DFT results

SrAg2Si2 [No. 139] by r2SCAN → volume 20.2 Å³ per atom [expt.: volume = 20.11 Å³/atom (diffraction)]
Zr2Sb2H [No. 115] by r2SCAN → volume 19.3 Å³ per atom
Yb4Ni2C5 [No. 25] by r2SCAN → volume 13.8 Å³ per atom
Ba2Ni2Ir [No. 166] by r²SCAN+rVV10 → volume 28.2 Å³ per atom
Zn2TaN3 [No. 36] by r2SCAN → volume 12.6 Å³ per atom
Li2SrI4 [Pnma] by r²SCAN+rVV10 → volume 32.8 Å³ per atom
BaMg2O3 [No. 36], NM calculation by r2SCAN → volume 15.2 Å³ per atom
ordered InSe0.75S0.25 [No. 186] by r²SCAN+rVV10 → volume 28.7 Å³ per atom
Ge2VO6 [No. 15] by HSE06 → volume 12.6 Å³ per atom
Cs2SiSe4 [C2/m] by r2SCAN → volume 36.5 Å³ per atom [expt.: volume = 35.12 Å³/atom (298 K, diffraction)]
Ho4Ni3Zn [No. 25] by r2SCAN → volume 20.0 Å³ per atom
Sr7NiRu8F48 [P1] by r2SCAN → volume 13.4 Å³ per atom
ScTiAs [No. 129] by r2SCAN → volume 17.9 Å³ per atom
Ti2TcOs [No. 225] by r2SCAN → volume 14.7 Å³ per atom
Ba16HgMn7I48 [No. 2] by r²SCAN+U+rVV10 → volume 40.0 Å³ per atom
Gd3V2N6 [No. 139] by r2SCAN → volume 12.5 Å³ per atom
Mg3HfCu8 [No. 156] by r2SCAN → volume 14.1 Å³ per atom
ZrTa5C6 [No. 12] by r2SCAN → volume 11.4 Å³ per atom
MgGaVO4 [No. 91] by r²SCAN+U → volume 10.3 Å³ per atom
DyBiSe3 [Pnma] by r²SCAN+rVV10 → volume 26.1 Å³ per atom
ZrTaOs [No. 129] by r2SCAN → volume 17.9 Å³ per atom
ordered Ra2Ge0.5Si0.5Se4 [No. 26] by r²SCAN+rVV10 → volume 31.4 Å³ per atom
Ti4MnSb2 [No. 140] by r2SCAN → volume 19.1 Å³ per atom
MgTi5N6 [No. 12] by r2SCAN → volume 9.5 Å³ per atom